First-principles data

rhombohedral Pd3In2Sn3 (R-3m), at p = 10 GPa by r2SCAN+rVV10+SOC => density of states within about 0.2 eV of the Fermi energy 0.338 states/eV per atom
orthorhombic Cs3RbSe2 (Ibam) by r²SCAN => relative energy vs. P-4m2 ordering -3.717 meV atom⁻¹
triclinic C18H4Cl4N4S4 (P-1), at p = 0.5 GPa by mBEEF => calculated electronic band gap 1.45 eV
tetragonal TiW2Re4 (I4mm) by LDA => density of states within about 0.2 eV of the Fermi energy 0.822 states/eV per atom
orthorhombic MnAl6 by HISS => density of states within about 0.4 eV of the Fermi energy 0.204 states/eV per atom
trigonal Cd3ZnS3Te (P3m1), -1% axial strain in the [11-20] direction by PBEsol => volume per atom 25.4 Å3/atom
cubic BeTiIrAl (F-43m) by N12 => hole effective mass (harmonic mean over directions) 0.639 mₑ, GH 100.8 GPa, aggregate Young's modulus Y (VRH) 256.3 GPa, elastic modulus C11 252.4 GPa, elastic modulus C12 153.7 GPa
cubic Ta7Ni (Im-3m) by PBEsol => density of states within about 0.2 eV of the Fermi energy 0.986 states/eV per atom
Sc3Y2Ga2N7 (R3m), +2.4% biaxial strain in the (0001) plane, other dimensions held by PBEsol => calculated direct band gap 1.170 eV
monoclinic ZrTiTe4 (P2/m), under biaxial strain of +2.4% in the (100) plane by r2SCAN+D3(BJ) => lattice parameter along the a axis 6.507 angstrom, lattice parameter b 3.980 angstrom, lattice constant c 6.899 angstrom, theoretical density 6.036 g/cc, average nearest-neighbor distance 2.823 angstrom, minimum distance from Zr to its nearest neighbors 2.895 angstrom; vs measured: ZrTiTe4 (P2/m): c = 6.55 Å (X-ray diffraction, on the paper's own axes)
TaW2Ti4Nb2 (C2/m) by N12 => density of states within about 0.2 eV of the Fermi energy 1.484 states/eV per atom
PtCoO2 (R-3m), -1% uniaxial strain along [1-100] by r2SCAN+SOC => density of states within about 0.2 eV of the Fermi energy 0.115 states/eV per atom
monoclinic Ca2Ag2GaSn3 (Cm), at p = 0.5 GPa by AM05 => density of states within about 0.2 eV of the Fermi energy 0.379 states/eV per atom
Zr6N (P-31m), +1% uniaxial strain along [11-20] by PBEsol => density of states within about 0.2 eV of the Fermi energy 0.900 states/eV per atom, E_strained − E_unstrained 0.836 meV atom⁻¹, σ_uniaxial (tensile > 0) 1.423 GPa
orthorhombic FeMnNi3 (Cmcm), at p = 5 GPa by MACE-MPA-0 (machine-learned potential) (remark: doubtful: it relaxed to a cell whose proportions differ from the given one's by over 8%) => volume per atom 11.2 Å3/atom
tetragonal Lu2IrCo (P4/mmm) by r²SCAN => density of states within about 0.2 eV of the Fermi energy 0.367 states/eV per atom, average band velocity magnitude at EF 5.926 10⁵ m/s, spin polarisation near the Fermi level 2.27 %, highest spin moment of any atom 1.318 μ_B